First-principles data

Crystal	Space group	System	Theory	Remark	Result	lab value
tetragonal TiTaRu<sub>6</sub>	P4/mmm	neutral Ru<sub>Ta</sub> defect, supercell size: 32 atoms	N12	-	density of states N(E) averaged over approximately E<sub>F</sub> ± 0.4 eV 1.184 states/eV per atom	-
trigonal La<sub>3</sub>Pd<sub>2</sub>NiSn<sub>3</sub>	P31m	Sb<sub>Sn</sub> defect, 1/9 substitution	LDA	-	density of states N(E) averaged over approximately E<sub>F</sub> ± 0.4 eV 0.486 states/eV per atom	-
monoclinic VNbO<sub>4</sub>	C2/m	(110) surface, 3.7 Å thin film	PBEsol+DMFT	-	maximum dynamically screened moment of a d shell in the paramagnetic state 1.942 μB; max. d-shell μ<sub>inst</sub> 2.145 μB	-
orthorhombic Al<sub>2</sub>PAs	Pca2<sub>1</sub>	(100) surface, 6.8 Å thin film	PBEsol	-	IP 5.7 eV	-
monoclinic NbW<sub>2</sub>S<sub>3</sub>Te<sub>3</sub>	Cm	-	r2SCAN+rVV10	-	density of states N(E) averaged over approximately E<sub>F</sub> ± 0.2 eV 0.369 states/eV per atom	-
rhombohedral Ni<sub>3</sub>InC	R-3m	Cl<sub>C</sub> defect, 1/7 substitution	PET-OMat-S (machine-learned potential)	-	ΔE<sub>sub</sub> 1.0 eV	-
Hf6In5Sb	Cmmm	-	PET-OMat-S (machine-learned potential)	-	K<sub>0</sub> 96 GPa	-
monoclinic Ba<sub>4</sub>H<sub>4</sub>Se<sub>4</sub>I<sub>3</sub>Br	Cm	-	PBEsol	-	formation energy from the elements -1.3 eV atom⁻¹	-
monoclinic Ga<sub>3</sub>B<sub>15</sub>P<sub>16</sub>O<sub>2</sub>	Cm	intermediate pair	r2SCAN	doubtful: the cells may differ in a second way, such as a distortion that only some of them made, so their differences needn't come from the stated change	binding energy E<sub>b</sub> of the defect pair (negative for attraction) -5.639 eV	-
Cu3In2	P-3m1	(0001) surface, 5.4 Å film	LDA	-	E<sub>vac</sub> − E<sub>F</sub> 4.4 eV	-
vacancy-ordered double perovskite cesium tellurium iodide	-	Br<sub>I</sub> defect, 1/24 substitution	HSE06	-	theoretical widest band gap in the vicinity of the Fermi level 2.093 eV; theoretical energy of the lowest unoccupied state relative to the highest occupied state 2.093 eV	undoped Cs2TeI6 (Fm-3m): optical gap 1.59 eV (UV-vis reflectance)
monoclinic Cu<sub>8</sub>Li<sub>5</sub>Zn	C2/m	-	r2SCAN	-	theoretical band gap 0.0 eV	-